Calculated properties

* PtPbF6 [R-3, #148]: DFT-HSE06 calculated min. direct gap 4.562 eV, hole eff. mass (directional harmonic avg.) 2.882 m0
* Ga3AlSbAs3 [Amm2, #38]: MACE-MPA-0 (machine-learned potential) arithmetic mean of the Voigt and Reuss shear moduli 28.08 GPa, Hill Young's modulus E_H 72.40 GPa, highest phonon frequency at q = 0 for the cell used in the calculation 333.6 cm-1, Ga3AlSb4–Ga3AlAs4 mixing energy (Amm2 endmembers as reference) 32.47 meV/atom, isotropic Poisson ratio (VRH) 0.289, hardness (Vickers, empirical estimate) 4.240 GPa
* rock-salt CrC, ε_biax = -0.8% in the (110) plane: PET-OMat-S (machine-learned potential) volume per atom 8.3 Å³ per atom
* TaRuCu4 [F-43m]: DFT-HSE06 calculated bandgap 0.00 eV
* Cd3In2GaP3Se3 [Cm, #8]: AM05 heat of formation -0.39 eV atom⁻¹
* HfSnO4 [Cmmm, #65], ε_biax = -2.25% in the (100) plane: DFT-r2SCAN volume per atom 11.9 Å³ per atom
* RbNaMg2P2 [P4mm]: LDA+SOC conduction-band effective mass 0.19 m0
* SrPt2Zn3 [P6/mmm, #191]: DFT-PBEsol heat of formation -0.59 eV atom⁻¹
* Zr2TiAu [P4/mmm, #123], ε_biax = -0.8% in the (100) plane: DFT-PBEsol volume per atom 19.2 Å³ per atom
* Mg2Cd2S3Se [Cm, #8]: r2SCAN+D3(BJ) calculated bandgap 2.47 eV
* HgMg2SSe2 [P3m1, #156]: DFT-PBEsol wavenumber of the lowest-lying optical phonon at the Brillouin zone centre (negative if imaginary) 28.03 cm-1
* Ta4W3 [I4/mmm]: DFT-HSE06 N(E) within ~0.2 eV of E_F 0.739 states/eV per atom
* Ca4SeS5 [Cm, #8]: DFT-PBEsol wavenumber of the lowest-lying optical phonon at the Brillouin zone centre (negative if imaginary) 62.13 cm-1, one-third of the trace of the high-frequency dielectric tensor 8.657, polarization-averaged long-wavelength refractive index 2.942
* TaInF6 [Fm-3m]: DFT-r2SCAN conduction-band effective mass 3.31 m0
* Na2Ag2Br3I [P4/mmm, #123]: r2SCAN+SOC hole eff. mass (directional harmonic avg.) 0.485 m0
* BaSi2 [P4332], -2% biaxial strain in the (111) plane: DFT-r2SCAN volume per atom 24.7 Å³ per atom; vs experimental value: unstrained BaSi2 (P-3m1): volume = 25.20 Å³/atom (diffraction)